DFT results

r2SCAN run on trigonal Ge₅C₃ (space group P3m1), under an applied pressure of 12 GPa finished: density of states N(E) averaged over approximately EF ± 0.2 eV = 0.236 states/eV per atom
PBE run on monoclinic KYAg₈ (space group C2/m) finished: density of states N(E) averaged over approximately EF ± 0.2 eV = 0.329 states/eV per atom
r2SCAN run on ScNbGa2 (space group Pmm2) finished: density of states N(E) averaged over approximately EF ± 0.2 eV = 0.630 states/eV per atom, avg. Fermi velocity vF = 3.285 10⁵ m/s
vdW-DF run on monoclinic Si₄GeSn₃ (space group P2), uniaxial strain ∥ [010]: +2% finished: density of states N(E) averaged over approximately EF ± 0.2 eV = 0.023 states/eV per atom
PBEsol run on hexagonal NbMnSi (space group P-62m) finished: density of states N(E) averaged over approximately EF ± 0.2 eV = 0.676 states/eV per atom, spin polarisation of the electronic states near the Fermi level = 40.62 %, largest on-site spin moment = 0.681 μ_B
LDA run on HfZrNb3CN4 (space group Imm2) finished: density of states N(E) averaged over approximately EF ± 0.2 eV = 0.414 states/eV per atom
r2SCAN+D4 run on tetragonal AgTlSe₂ (space group I-4m2) finished: density of states N(E) averaged over approximately EF ± 0.2 eV = 0.597 states/eV per atom, avg. Fermi velocity vF = 5.293 10⁵ m/s
r2SCAN run on rhombohedral CeB₃C₃ (space group R3m), (0001) biaxial strain, ε∥ = +3%, ε⊥ = 0 (remark: doubtful) finished: density of states N(E) averaged over approximately EF ± 0.2 eV = 0.235 states/eV per atom, spin polarisation of the electronic states near the Fermi level = 29.31 %, largest on-site spin moment = 0.724 μ_B
rSCAN run on orthorhombic TiTa (space group Cmmm), +2% isotropic strain within the (001) plane finished: density of states N(E) averaged over approximately EF ± 0.2 eV = 1.721 states/eV per atom, avg. Fermi velocity vF = 3.572 10⁵ m/s, total energy per atom referenced to zero strain = 7.995 meV atom⁻¹, ⟨σ∥⟩ (tension positive) = 3.482 GPa
PBE run on rocksalt niobium carbide, keeping the NbN lattice finished: density of states N(E) averaged over approximately EF ± 0.2 eV = 0.355 states/eV per atom, avg. Fermi velocity vF = 8.306 10⁵ m/s
r2SCAN run on trigonal Nb₂Si₃C₃Sn₂ (space group P3m1) finished: density of states N(E) averaged over approximately EF ± 0.2 eV = 0.613 states/eV per atom
LDA run on PtNi (space group R-3m) finished: density of states N(E) averaged over approximately EF ± 0.2 eV = 1.582 states/eV per atom, avg. Fermi velocity vF = 3.237 10⁵ m/s, spin polarisation of the electronic states near the Fermi level = -58.42 %, largest on-site spin moment = 0.748 μ_B [experiment: Ni0.5Pt0.5 (alloy, Fm-3m): ordered moment = 0.28 μB (for Ni, magnetic diffuse neutron scattering)]
PBEsol run on B20 NiSi (space group P213), +2% uniaxial strain along [001], other dimensions held finished: density of states N(E) averaged over approximately EF ± 0.2 eV = 0.339 states/eV per atom, total energy per atom referenced to zero strain = 3.167 meV atom⁻¹, uniaxial stress (tension positive) = 4.559 GPa
LDA run on CoTi (space group Pm-3m) finished: density of states N(E) averaged over approximately EF ± 0.2 eV = 1.378 states/eV per atom, avg. Fermi velocity vF = 3.158 10⁵ m/s, largest on-site spin moment = 0.000 μ_B
PBE run on rhombohedral Hf₄ZrN₅ (space group R-3m) finished: density of states N(E) averaged over approximately EF ± 0.2 eV = 0.329 states/eV per atom
r2SCAN run on rhombohedral NbVC₂ (space group R-3m) finished: density of states N(E) averaged over approximately EF ± 0.2 eV = 0.412 states/eV per atom, avg. Fermi velocity vF = 5.013 10⁵ m/s
r2SCAN+rVV10 run on rhombohedral HfWCSi (space group R3m), +1.6% isotropic strain within the (0001) plane finished: density of states N(E) averaged over approximately EF ± 0.2 eV = 0.176 states/eV per atom, avg. Fermi velocity vF = 3.453 10⁵ m/s
PBEsol run on orthorhombic copper diselenide (space group Pnnm), (001) biaxial strain, ε∥ = +1.6%, ε⊥ = 0 finished: density of states N(E) averaged over approximately EF ± 0.2 eV = 0.490 states/eV per atom, total energy per atom referenced to zero strain = 5.367 meV atom⁻¹, ⟨σ∥⟩ (tension positive) = 2.832 GPa
PBE run on monoclinic RuCoB₂ (space group P2₁/m), keeping the FeCoB₂ lattice finished: density of states N(E) averaged over approximately EF ± 0.2 eV = 0.714 states/eV per atom
r2SCAN run on rhombohedral Al₂NP (space group R-3m) finished: density of states N(E) averaged over approximately EF ± 0.2 eV = 0.178 states/eV per atom, avg. Fermi velocity vF = 8.433 10⁵ m/s
rVV10 run on monoclinic CaGa₂Al₂ (space group C2/m), keeping the SrGa₂Al₂ lattice (remark: doubtful) finished: density of states N(E) averaged over approximately EF ± 0.2 eV = 0.257 states/eV per atom
SCAN run on hexagonal LuPtSn (space group P-62m) finished: density of states N(E) averaged over approximately EF ± 0.2 eV = 0.283 states/eV per atom
LDA run on Ni2GeSi (space group Pmn21), -1% biaxial strain in the (001) plane finished: density of states N(E) averaged over approximately EF ± 0.2 eV = 0.300 states/eV per atom
PBE run on orthorhombic HfTaSi₂ (space group Pmmm) finished: density of states N(E) averaged over approximately EF ± 0.2 eV = 0.508 states/eV per atom